Simulation summary

Within PBEsol, VOTe (space group Cmmm, no. 65) is found to have a mean atomic volume of 16.1 Å³ per atom. NiAs-type magnesium monosulfide was studied in PET-OMAD-S (machine-learned potential), where its mean atomic volume equals 17.5 Å³ per atom. Experiment gives MgS (Fm-3m) a volume of 17.61 Å³/atom (diffraction). yttrium platinum bismuth (space group F$\bar{4}$3m, no. 216) (under uniaxial strain of -2% in the [111] direction) was studied in optB88-vdW, where its mean atomic volume equals 25.5 Å³ per atom. WMo$_3$S$_4$Se$_4$ (space group P3m1, no. 156) (under uniaxial strain of +3% in the [11$\bar{2}$0] direction) was studied in GFN1-xTB (tight binding) (remark: doubtful: it relaxed to a cell whose proportions differ from the given one's by over 8%), where its mean atomic volume equals 18.9 Å³ per atom. defect chalcopyrite CdGa2S4 (space group I-4) (+1.5% uniaxial strain along [100]) was studied in PBEsol, where its mean atomic volume equals 22.5 Å³ per atom. As measured, unstrained CdGa2S4 (I-4) has a volume of 22.37 Å³/atom (diffraction). Within MACE-MPA-0 (machine-learned potential), PdIr (space group P$\bar{3}$m1, no. 164) is found to have a mean atomic volume of 14.9 Å³ per atom. Cd$_2$AlO$_4$ (space group Fd$\bar{3}$m, no. 227) was studied in PET-OMat-S (machine-learned potential), where its mean atomic volume equals 12.9 Å³ per atom. MnNiC2O6 (space group R-3) was studied in PET-OMat-S (machine-learned potential), where its mean atomic volume equals 10.0 Å³ per atom.